DFT results

Q: What does r2SCAN give for CrGe2Se3 (Immm)?
A: The net magnetic moment is 0.67 μB per atom.

Q: What does PET-MAD-S 1.6 (machine-learned potential) give for monoclinic NbTi2Si2Ge (P2/m, #10)?
A: The volume is 15.5 Å³ per atom.

Q: What does PBE+D3(BJ) give for TaReS3Se (P3m1)?
A: The formation energy is -0.71 eV per atom.

Q: What does PBE give for tetragonal ErLa2Mn6Si6 (erbium lanthanum manganese silicide) (I4/mmm, #139)?
A: The lattice constant a is 3.965 Å and the lattice constant c is 31.63 Å.

Task: estimate the PBEsol result for cubic Be2Ge (beryllium germanide) (Fm-3m, #225) (under biaxial strain of +2.25% in the (110) plane).
Answer: density 3.835 g/cm³, mean distance to the nearest neighbour 2.325 Å, shortest distance from Be to its first shell of neighbours 2.325 Å, longest distance from Be to its first shell of neighbours 2.348 Å and strain normal to the (110) plane -1.027 %

Task: estimate the PW91 result for trigonal ordered Ge0.25Si0.75O2 (P3, #143) (under biaxial strain of -2% in the (11-20) plane).
Answer: mean electron effective mass 1.43 electron masses

Q: What does PBEsol give for Pb2TiSnO6 (Pmm2)?
A: The longest distance from O to its first shell of neighbours is 2.144 Å.

Task: estimate the r2SCAN result for sulvanite Cu3NbS4 (P-43m).
Answer: volume 20.6 Å³ per atom
Experimentally, it has a volume of 20.80 Å³/atom (294 K, diffraction).

Task: estimate the HSE06@PBE result for hafnon (hafnium orthosilicate) (+1.5% shear, axes [110] and [001]).
Answer: computed band gap 7.46 eV
In the lab, unstrained HfSiO4 (amorphous) shows a band gap of 6.0 eV.

Task: estimate the PBE result for tetragonal ordered Hf0.75Zr0.25S2 (P-4m2, #115) (lattice fixed to that of Hf3TiS8).
Answer: mean distance to the nearest neighbour 2.520 Å and mean distance from the Zr site to its 4 nearest neighbours 2.529 Å

Task: estimate the MACE-MPA-0 (machine-learned potential) result for tetragonal Ba8P4OH2 (I4/mmm, #139) (remark: without LO-TO splitting).
Answer: highest zone-center phonon frequency 999 cm⁻¹

Q: What does PET-OMAD-S (machine-learned potential) give for trigonal Mg3Zn3SSe5 (P3m1, #156)?
A: The lowest optical phonon at the zone centre (negative if imaginary) is 26.14 cm⁻¹.

Q: What does LAK give for orthorhombic ordered Ta0.5Nb0.5P (Pmm2, #25) (ordering with Pmm2 symmetry, 12% of pairs unlike) (remark: doubtful: it includes the strain energy of another functional's geometry)?
A: The formation energy is -0.99 eV per atom.

Q: What does HSE06@PBE give for hexagonal magnesium selenide (P63mc, #186) (+3.6% shear, axes [11-20] and [1-100])?
A: The computed band gap is 3.39 eV.
Experimentally, unstrained MgSe (zincblende, F-43m) has a band gap of 4.0 eV.

Q: What does PBEsol give for rhombohedral ordered Ga0.75Al0.25P0.75As0.25 (R3m, #160)?
A: The volume is 20.8 Å³ per atom.

Task: estimate the PBEsol result for trigonal ordered CuIn0.5Al0.5O2 (P-3m1, #164).
Answer: shear modulus (Hill average) 47.96 GPa, Young's modulus (Hill average) 130.1 GPa, elastic constant C11 199.1 GPa, elastic constant C12 85.55 GPa and elastic constant C13 111.2 GPa

Q: What does PBEsol give for cubic ordered Ge0.5Si0.5O2 (F-43m, #216) (external pressure of 1.5 GPa)?
A: The volume is 18.7 Å³ per atom.

Q: What does GFN1-xTB (tight binding) give for orthorhombic ordered Sn0.5Ge0.25Si0.25 (Pmm2, #25) (under biaxial strain of -1.5% in the (001) plane)?
A: The volume is 27.3 Å³ per atom.

Q: What does PBE give for trigonal magnesium tin nitride (P3m1, #156) (under biaxial strain of -0.8% in the (11-20) plane)?
A: The energy relative to the unstrained cell is 1.285 meV/atom and the mean in-plane stress, positive in tension is -1.680 GPa.

Task: estimate the PBE+U result for trigonal KFeGeO4 (P31c, #159).
Answer: formation energy -2.01 eV per atom

Task: estimate the r2SCAN result for monoclinic ordered Sc0.4In0.4Al0.2N (C2/m, #12) (+1.5% [010] uniaxial strain).
Answer: volume 11.5 Å³ per atom

Q: What does PBE give for tetragonal ZrV2N3 (zirconium vanadium nitride) (I4/mmm, #139) (lattice fixed to that of ZrTi2N3)?
A: The mean distance to the nearest neighbour is 2.043 Å and the mean distance from the V site to its 6 nearest neighbours is 2.192 Å.

Q: What does LDA+SOC give for cubic Ti-Ta-Ru compound TiTaRu2 (Fm-3m, #225) (external pressure of 3 GPa)?
A: The mean Fermi velocity is 3.283 10⁵ m/s.

Task: estimate the bond-order (force field) result for Cd3Se2Te (Cmc21) (-3.6% uniaxial strain along [100]).
Answer: lowest optical phonon at the zone centre (negative if imaginary) 54.42 cm⁻¹